Calculated properties

Within PBE, HfRhCoAl (space group P4mm) is found to have a theoretical band gap of 0.00 eV.
Within PBE+D3, rocksalt burnt lime (space group Fm-3m) is found to have a theoretical band gap of 3.66 eV. Experimentally, it has a band gap of 7.0 eV (NaCl type, approximate value).
NaSbN2 (space group R-3m) was studied in PBE0@PBE, where its theoretical band gap equals 3.42 eV.
Within WC, Ca2AsBr (space group R-3m) (constrained to the Ca2AsI lattice) is found to have a theoretical band gap of 1.42 eV.
TaNbSi (space group P3m1) was studied in PW91, where its theoretical band gap equals 0.00 eV.
lead metaantimonate (space group P-31m) (pressurized to 6 GPa) was studied in LDA, where its theoretical band gap equals 1.90 eV. When PbSb2O6 (P-31m) at ambient pressure is measured, the band gap is 3.54 eV (powder, UV-vis diffuse reflectance).
rocksalt strontium monosulfide (space group Fm-3m) (+4.5% biaxial strain in (111), no Poisson relaxation) was studied in r2SCAN, where its theoretical band gap equals 2.94 eV. Experiment gives unstrained SrS (Fm-3m) a band gap of 4.1 eV (298 K).
wurtzite magnesium selenide (space group P63mc) (pressurized to 4.5 GPa) was studied in HSE06@PBE, where its theoretical band gap equals 3.91 eV. In the lab, MgSe (zinc blende, F-43m) at ambient pressure shows a band gap of 4.05 eV (300 K).
Within GW (G₀W₀@PBEsol), alpha-quartz silicon(IV) oxide (space group P3121) is found to have a theoretical band gap of 8.83 eV. In the lab, it shows a band gap of 9.0 eV (quartz, approximate).
Within HSE03, GaB2N2P (space group I-4m2) ((001) biaxial strain, ε = +1.2%) is found to have a theoretical band gap of 1.59 eV.
gallium monophosphide (space group F-43m) (constrained to the GaAs lattice) was studied in RPBE+SOC, where its theoretical band gap equals 0.43 eV. In experiments on GaP (F-43m), the band gap is 2.3 eV (p-type).
cubic strontium difluoride ((110) biaxial strain, ε = -1.5%) was studied in GW (G₀W₀@PBEsol), where its theoretical band gap equals 10.28 eV.
B3 zinc monoxide ((001) biaxial strain, ε = +2%) was studied in GW (G₀W₀@PBE), where its theoretical band gap equals 1.70 eV. Measurements on unstrained ZnO (zinc blende, F-43m) find a band gap of 3.27 eV.
beta-tin Si (space group I41/amd) was studied in RPBE, where its theoretical band gap equals 0.00 eV. As measured, Si (Fd-3m) has a band gap of 1.11 eV (300 K).
Sc2AlN3 (space group P-3m1) was studied in GLLB-SC, where its theoretical band gap equals 1.76 eV.
Within PBE0@PBE, LiF (space group Fm-3m) (+1% biaxial strain in the (111) plane) is found to have a theoretical band gap of 12.09 eV. As measured, unstrained LiF (Fm-3m) has a band gap of 13.6 eV (direct, at zone centre).